DFT results

We ran r2SCAN+U on Fe4Ti2O9 (space group P1) and found that its overpotential for water oxidation to O₂ is 1.30 V, its reaction free energy of the OH* → O* step is 2.53 eV, its free energy of adsorption ΔG_ads of OH is 0.23 eV and its unsigned offset of the step free energy ΔG(OH → O) from 1.6 eV is 0.93 eV.
We ran DFT (r2SCAN) on MgRuO4 (space group Cmmm) and found that its modulus of rigidity (G) is 78 GPa and its Young's modulus (Y) is 201 GPa.
We ran DFT (r2SCAN) on Y8Pd7AgBi8 (space group F-43m) and found that its net spin moment is 0.00 Bohr magnetons per atom.
We ran DFT (r2SCAN) on Li3Ag(100) (space group Fm-3m) (slab: large) and found that its energy of hydrogen adsorption with the regularized-restored SCAN (r²SCAN) functional is -0.73 eV, its energy of sulfur adsorption with the regularized-restored SCAN (r²SCAN) functional is -3.38 eV and its r2SCAN adsorption energy of H relative to that of S is 2.66 eV.
When interstitial H in ZnIn4P4S (space group R3m) is calculated with r2SCAN, against HSE06's band edges, the donor level below the CBM is 0.50 eV, the depth of the defect's deepest level from the nearer band edge is 0.50 eV, the defect acceptor level above the valence band edge is 0.83 eV and the formation energy of interstitial H⁺ with the Fermi level at the valence band maximum is 0.77 eV.
We ran DFT (r2SCAN) on Cr3Ir7 (space group C2/m) and found that its bulk modulus K is 292 GPa.
When BiOS (space group Cmce) is calculated with optB86b-vdW, the net spin moment is 0.00 Bohr magnetons per atom.
When SrCu2O4 (space group P4/mnc) is calculated with DFT (r2SCAN), the formation enthalpy is -1.38 eV per atom.
When the (0001) surface of Sn2Ge4Te7 (space group R-3m) is calculated with r2SCAN+rVV10, the workfunction is 5.09 eV.
We ran DFT (r2SCAN) on Zr5InPb3 (space group P63/mcm) and found that its elongation of the Wulff polyhedron is 1.03, its Wulff shape flatness is 1, its Wulff area fraction of the main facet family is 44 %, its average surface energy of the equilibrium crystal shape is 1.30 J/m², its formation energy of a 5 nm nanoparticle is -0.176 eV per atom and its equilibrium morphology sphericity is 0.94.
Measurements on CeCoIn5 (P4/mmm) find a bulk modulus of 72.8 GPa. We ran DFT (r2SCAN) on CeCoIn5 (space group P4/mmm) and found that its bulk modulus K is 65 GPa.
When emplectite BiCuS2 is calculated with r2SCAN+rVV10, the modulus of rigidity (G) is 27 GPa and the Young's modulus (Y) is 70 GPa.